Crystal & Symmetry & Case & expt. & Method & Remark & Result \\
\hline
monoclinic GaInK$_{2}$Sb$_{2}$ & Cm & - & - & DFT (PBEsol) & - & G$_{VRH}$ 8.74 GPa; polycrystalline Young's modulus (Hill) 23.22 GPa; Poisson's ratio (Hill) 0.329; longitudinal wave velocity of the polycrystalline aggregate 2.867 km/s; transverse wave speed c$_{T}$ in a polycrystalline solid 1.447 km/s; elastic Debye temperature θ$_{D}$ 149.7 K \\
orthorhombic Pt$_{4}$Rh$_{3}$ & Immm & +2.4% uniaxial deformation along [001] & - & optB88-vdW & - & average DOS within approximately ±0.2 eV of the Fermi level 1.830 states/eV per atom \\
Zr2Ta3Cr & R-3m & +2.4% uniaxial strain along [1-100] & - & HSE06 hybrid DFT & - & calculated band gap E$_{g}$ 0.00 eV \\
orthorhombic GeHf$_{3}$SiTa & Aem2 & - & - & PET-OMat-S (machine-learned potential) & - & G$_{VRH}$ 97.88 GPa; polycrystalline Young's modulus (Hill) 240.5 GPa; maximum zone-centre phonon frequency ω$_{max}$ of the modelled cell 352.8 cm-1; relative energy vs. C2 ordering -3.807 meV atom⁻¹; Poisson's ratio (Hill) 0.228; longitudinal wave velocity of the polycrystalline aggregate 4.752 km/s \\
monoclinic C$_{2}$H$_{8}$IN & C2/m & - & - & HSE06+D3 & - & lattice parameter a 10.79 Å; lattice parameter b 9.825 Å; cell parameter along the c axis 5.458 Å; D$_{calc}$ 2.108 g/cc; mean distance to the closest neighbouring atom 1.192 Å; β (conventional cell) 109.6 deg \\
orthorhombic CaMn$_{2}$O$_{3}$ & Immm & - & - & r2SCAN meta-GGA & doubtful & conduction-band effective mass 0.69 m₀ \\
D022 InPd$_{3}$ & - & - & a = 4.1, c = 7.476 Å & r2SCAN meta-GGA & - & lattice parameter a 4.126 Å; cell parameter along the c axis 7.548 Å; D$_{calc}$ 11.22 g/cc; mean distance to the closest neighbouring atom 2.796 Å; min. Pd–1NN distance 2.796 Å; first-shell Pd bond distance (max.) 2.918 Å \\
trigonal Se$_{4}$TaTi & P$\bar{3}$m1 & - & - & HSE06+D3(BJ) & - & calculated band gap E$_{g}$ 0.00 eV \\
tetragonal FeMgPd$_{6}$ & I4mm & - & - & PET-OMat-S (machine-learned potential) & without LO-TO splitting & highest Γ-point phonon frequency 246 cm-1 \\
KLiMoO4 & I-4 & - & - & DFT (PBEsol) & - & V/N 18.7 A^3/atom \\
Ba2Zn7Tl & P-4m2 & - & - & optPBE-vdW & - & V/N 24.3 A^3/atom \\
Ga2In5As2Sb5 & R3m & at 1.5 GPa & - & r2SCAN meta-GGA & - & V/N 30.6 A^3/atom \\
monoclinic AgCsRbSb & P2$_{1}$/m & - & - & HSE06 hybrid DFT & - & lattice parameter a 6.844 Å; lattice parameter b 6.702 Å; cell parameter along the c axis 7.433 Å; D$_{calc}$ 4.548 g/cc; mean distance to the closest neighbouring atom 3.262 Å; β (conventional cell) 106.3 deg \\
trigonal magnesium metaphosphate & P$\bar{3}$1m & - & - & rSCAN & - & V/N 8.5 A^3/atom \\
CaZrSe3 & Pnma & on the lattice of SrZrSe3 & - & DFT (PBEsol) & doubtful: the gap is so narrow that the bands may be inverted & harmonic mean of the directional hole effective masses 0.647 m₀ \\
trigonal Al$_{2}$Ga$_{2}$SSe$_{3}$ & P3m1 & 1 GPa & - & PBEsol+D3 & - & V/N 22.8 A^3/atom \\
Mn4FeAl2O & P-3m1 & - & - & r2SCAN meta-GGA & doubtful & V/N 13.6 A^3/atom \\
rhombohedral ordered GaP$_{0.8}$Sb$_{0.2}$ & R3m & - & - & r2SCAN meta-GGA & - & calculated band gap E$_{g}$ 0.21 eV \\
trigonal Mo$_{2}$Se$_{2}$Te$_{4}$V & P3m1 & - & - & rVV10 & - & D$_{calc}$ 6.630 g/cc; mean distance to the closest neighbouring atom 2.693 Å; lattice parameter a 3.529 Å; cell parameter along the c axis 21.16 Å; average distance from the V site to its 6 nearest neighbors 2.573 Å \\
rhombohedral AuIn$_{3}$Zr$_{2}$ & R$\bar{3}$m & - & - & MS2 & - & V/N 20.7 A^3/atom \\
ReWSeS$_3$ & - & sheet & - & r2SCAN meta-GGA & - & ΔH$_{f}$ -0.55 eV atom⁻¹ \\
tetragonal GeHfTa & P4/nmm & - & - & rSCAN & doubtful: it includes the strain energy of another functional's geometry & ΔH$_{f}$ -0.63 eV atom⁻¹ \\
monoclinic PdPt$_{6}$ & C2/m & - & - & PET-OMat-S (machine-learned potential) & - & V/N 15.6 A^3/atom \\
trigonal Ni$_{12}$Si$_{7}$Zr$_{2}$ & P$\bar{3}$ & - & - & HSEsol & - & calculated band gap E$_{g}$ 0.00 eV \\